1. Ca2PtAu3 [R-3m], keeping the Ca2PtNi3 lattice: r2SCAN+SOC theoretical bandgap 0.00 eV
2. copper gallium diselenide [I-42d], keeping the CuInSe2 lattice: HSE06 theoretical bandgap 0.98 eV; vs experiment: unstrained CuGaSe2 (I-42d): band gap = 1.68 eV (bulk)
3. MgIn2S4 [P-42m]: PBEsol theoretical bandgap 1.69 eV
4. zinc blende magnesium selenide [F-43m]: HSE12 theoretical bandgap 3.95 eV; vs experiment: band gap = 4.05 eV (zinc blende, 300 K)
5. greenockite (cadmium sulfide), +1% axial strain in the [0001] direction: HLE17 theoretical bandgap 2.21 eV; vs experiment: unstrained CdS (P63mc): band gap = 2.42 eV
6. Ti4Zn [I4/mmm], +2.4% biaxial strain parallel to (100): HSEsol theoretical bandgap 0.00 eV
7. La2TaNb3Co4 [C222]: r2SCAN theoretical bandgap 0.00 eV
8. AcSBr [P4/nmm], +2.4% axial strain in the [001] direction: r2SCANh theoretical bandgap 4.17 eV
9. SnPbGe2Te6 [P312], -0.5% biaxial strain in the (0001) plane: mBEEF theoretical bandgap 0.00 eV
10. Zr2TiPt [P4/mmm], keeping the Zr2TiNi lattice: PBEsol theoretical bandgap 0.00 eV
11. BeAl2Te3Se [P1], +1.5% axial strain in the [100] direction: GLLB-SC theoretical bandgap 2.99 eV
12. Hf2SiN [P6_3/mmc]: HSE12s+SOC theoretical bandgap 0.00 eV
13. Na2SnZrSe4 [P2/m]: M06-SX theoretical bandgap 0.39 eV
14. ordered In0.5Ga0.5S [R3m]: r2SCAN+D4 theoretical bandgap 1.54 eV
15. MgTlO6I [P312], under an applied pressure of 4 GPa: M08-SO theoretical bandgap 5.15 eV
16. AlB3N4 [P-43m], -1.5% axial strain in the [111] direction: LDA theoretical bandgap 3.35 eV
17. Zn2Cd4SeTe5 [P3m1], -3% biaxial strain in the (0001) plane: HSE06 theoretical bandgap 1.31 eV
18. LaScGe2O7 [C2]: PBEsol theoretical bandgap 3.88 eV
19. Tl2Ga3P3S3 [Pm]: r2SCAN+SOC theoretical bandgap 1.00 eV
20. DyPtSi3 [I4mm]: HSE06 theoretical bandgap 0.00 eV
21. In3P2As [Pmn21]: r2SCAN theoretical bandgap 0.61 eV
22. Nb3MoRu2 [Cmmm]: LDA theoretical bandgap 0.00 eV
23. PtSn2Se6 [R-3]: mBEEF theoretical bandgap 0.57 eV
24. SrMgAl [P4/nmm]: HSE06 theoretical bandgap 0.00 eV